crystal	space group	functional	mean atomic volume [A^3/atom]	lab value
B2 MgAg	Pm3̄m	GGA-PBEsol	17.7	volume 18.16 Å³/atom (diffraction)